DFT results

- CuZn2GaS4 (I-4, #82), temperature: 300: HSE06 lattice thermal conductivity along the most conductive direction at room temperature from the Boltzmann transport equation with HSE06 14.58 W/m-K, isotopically pure mean κL at room temperature (HSE06, BTE) 14.78 W/m-K, fraction of the scattering of heat-carrying phonons arising from four-phonon (4ph) processes in an HSE06 Boltzmann transport calculation at room temperature 14.0 %, mean free path above which phonons carry half of the heat at room temperature (Boltzmann transport, HSE06) 305.7 nm, κ_lat (a axis, 300 K, HSE06 BTE) 14.55 W/m-K, κL along b at room temperature (BTE, HSE06) 14.55 W/m-K
- Ti3GeO8 (C222, #21): HSE06 lattice thermal conductivity along the most conductive direction at room temperature from the Boltzmann transport equation with HSE06 13.18 W/m-K
- Cd3BeS4 (I-42m, #121), temperature: 300: HSE06 lattice thermal conductivity along the most conductive direction at room temperature from the Boltzmann transport equation with HSE06 7.60 W/m-K, isotopically pure mean κL at room temperature (HSE06, BTE) 7.63 W/m-K, fraction of the scattering of heat-carrying phonons arising from four-phonon (4ph) processes in an HSE06 Boltzmann transport calculation at room temperature 12.7 %, mean free path above which phonons carry half of the heat at room temperature (Boltzmann transport, HSE06) 167.4 nm, κ_lat (a axis, 300 K, HSE06 BTE) 7.60 W/m-K, κL along b at room temperature (BTE, HSE06) 7.60 W/m-K
- BaSrNiWO6 (F-43m, #216), temperature: 300: HSE06 (remark: without scattering by spins) lattice thermal conductivity along the most conductive direction at room temperature from the Boltzmann transport equation with HSE06 2.29 W/m-K, isotopically pure mean κL at room temperature (HSE06, BTE) 2.30 W/m-K, κ_lat (a axis, 300 K, HSE06 BTE) 2.29 W/m-K, κL along b at room temperature (BTE, HSE06) 2.29 W/m-K, lattice thermal conductivity along the c axis at room temperature (BTE, HSE06) 2.29 W/m-K
- Sn2GeO6 (P42/mnm), temperature: 300: HSE06 lattice thermal conductivity along the most conductive direction at room temperature from the Boltzmann transport equation with HSE06 33.43 W/m-K, isotopically pure mean κL at room temperature (HSE06, BTE) 30.51 W/m-K, fraction of the scattering of heat-carrying phonons arising from four-phonon (4ph) processes in an HSE06 Boltzmann transport calculation at room temperature 2.8 %, mean free path above which phonons carry half of the heat at room temperature (Boltzmann transport, HSE06) 82.2 nm, κ_lat (a axis, 300 K, HSE06 BTE) 27.13 W/m-K, κL along b at room temperature (BTE, HSE06) 27.13 W/m-K
- In3AsP2 (Cc): HSE06 lattice thermal conductivity along the most conductive direction at room temperature from the Boltzmann transport equation with HSE06 41.29 W/m-K
- InSiS3 (P-31m), temperature: 300, grain: 100: HSE06+D3 lattice thermal conductivity along the most conductive direction at room temperature from the Boltzmann transport equation with HSE06 6.86 W/m-K, isotopically pure mean κL at room temperature (HSE06, BTE) 5.52 W/m-K, fraction of the scattering of heat-carrying phonons arising from four-phonon (4ph) processes in an HSE06 Boltzmann transport calculation at room temperature 6.3 %, mean free path above which phonons carry half of the heat at room temperature (Boltzmann transport, HSE06) 95.3 nm, κ_lat (a axis, 300 K, HSE06 BTE) 6.86 W/m-K, κL along b at room temperature (BTE, HSE06) 6.86 W/m-K
- zircon GdVO4, temperature: 300: HSE06 (remark: without scattering by spins) lattice thermal conductivity along the most conductive direction at room temperature from the Boltzmann transport equation with HSE06 8.94 W/m-K, isotopically pure mean κL at room temperature (HSE06, BTE) 7.73 W/m-K, κ_lat (a axis, 300 K, HSE06 BTE) 7.07 W/m-K, κL along b at room temperature (BTE, HSE06) 7.07 W/m-K, lattice thermal conductivity along the c axis at room temperature (BTE, HSE06) 8.94 W/m-K [lab value: thermal conductivity = 8.5 W/(m K) (in the basal plane, 295 K, quasi-one-dimensional flash method), thermal conductivity = 9.5 W/(m K) (single crystal, along c, undoped, approximate literature average)]
- Sc2TeS2 (Immm, #71), temperature: 300: HSE06 lattice thermal conductivity along the most conductive direction at room temperature from the Boltzmann transport equation with HSE06 7.12 W/m-K, isotopically pure mean κL at room temperature (HSE06, BTE) 6.27 W/m-K, fraction of the scattering of heat-carrying phonons arising from four-phonon (4ph) processes in an HSE06 Boltzmann transport calculation at room temperature 21.3 %, mean free path above which phonons carry half of the heat at room temperature (Boltzmann transport, HSE06) 24.9 nm, κ_lat (a axis, 300 K, HSE06 BTE) 6.70 W/m-K, κL along b at room temperature (BTE, HSE06) 7.12 W/m-K
- Ba3Cr2S6 (R-3c), temperature: 300: HSE06 (remark: without scattering by spins) lattice thermal conductivity along the most conductive direction at room temperature from the Boltzmann transport equation with HSE06 2.93 W/m-K, isotopically pure mean κL at room temperature (HSE06, BTE) 2.08 W/m-K, κ_lat (a axis, 300 K, HSE06 BTE) 1.64 W/m-K, κL along b at room temperature (BTE, HSE06) 1.64 W/m-K, lattice thermal conductivity along the c axis at room temperature (BTE, HSE06) 2.93 W/m-K
- beta-B2O3 (Cmc21), temperature: 300, grain: 1: HSE06 lattice thermal conductivity along the most conductive direction at room temperature from the Boltzmann transport equation with HSE06 128.07 W/m-K, isotopically pure mean κL at room temperature (HSE06, BTE) 125.62 W/m-K, fraction of the scattering of heat-carrying phonons arising from four-phonon (4ph) processes in an HSE06 Boltzmann transport calculation at room temperature 2.2 %, mean free path above which phonons carry half of the heat at room temperature (Boltzmann transport, HSE06) 182.4 nm, κ_lat (a axis, 300 K, HSE06 BTE) 127.49 W/m-K, κL along b at room temperature (BTE, HSE06) 111.52 W/m-K [lab value: B2O3 (amorphous): thermal conductivity = 0.52 W/(m K) (298 K, hot-wire)]
- ZnCrO4 (Cmcm, #63), temperature: 300: HSE06 lattice thermal conductivity along the most conductive direction at room temperature from the Boltzmann transport equation with HSE06 4.30 W/m-K, isotopically pure mean κL at room temperature (HSE06, BTE) 3.17 W/m-K, fraction of the scattering of heat-carrying phonons arising from four-phonon (4ph) processes in an HSE06 Boltzmann transport calculation at room temperature 9.8 %, mean free path above which phonons carry half of the heat at room temperature (Boltzmann transport, HSE06) 10.1 nm, κ_lat (a axis, 300 K, HSE06 BTE) 4.30 W/m-K, κL along b at room temperature (BTE, HSE06) 2.81 W/m-K
- MgGe(PO4)2 (C2/m): HSE06 lattice thermal conductivity along the most conductive direction at room temperature from the Boltzmann transport equation with HSE06 9.17 W/m-K
- CuIn2PSe2 (I-4m2, #119), temperature: 300: HSE06 lattice thermal conductivity along the most conductive direction at room temperature from the Boltzmann transport equation with HSE06 8.73 W/m-K, isotopically pure mean κL at room temperature (HSE06, BTE) 7.90 W/m-K, fraction of the scattering of heat-carrying phonons arising from four-phonon (4ph) processes in an HSE06 Boltzmann transport calculation at room temperature 18.9 %, mean free path above which phonons carry half of the heat at room temperature (Boltzmann transport, HSE06) 277.8 nm, κ_lat (a axis, 300 K, HSE06 BTE) 8.73 W/m-K, κL along b at room temperature (BTE, HSE06) 8.73 W/m-K
- InGaTeO6 (P321, #150), temperature: 300: HSE06 lattice thermal conductivity along the most conductive direction at room temperature from the Boltzmann transport equation with HSE06 8.93 W/m-K, isotopically pure mean κL at room temperature (HSE06, BTE) 8.78 W/m-K, fraction of the scattering of heat-carrying phonons arising from four-phonon (4ph) processes in an HSE06 Boltzmann transport calculation at room temperature 2.8 %, mean free path above which phonons carry half of the heat at room temperature (Boltzmann transport, HSE06) 92.2 nm, κ_lat (a axis, 300 K, HSE06 BTE) 8.58 W/m-K, κL along b at room temperature (BTE, HSE06) 8.58 W/m-K
- MgCd4O5 (P-6m2): HSE06 (remark: metallic, and in good metals electrons carry most of the heat; the lattice part leaves out scattering by electrons, so may be too high) lattice thermal conductivity along the most conductive direction at room temperature from the Boltzmann transport equation with HSE06 6.95 W/m-K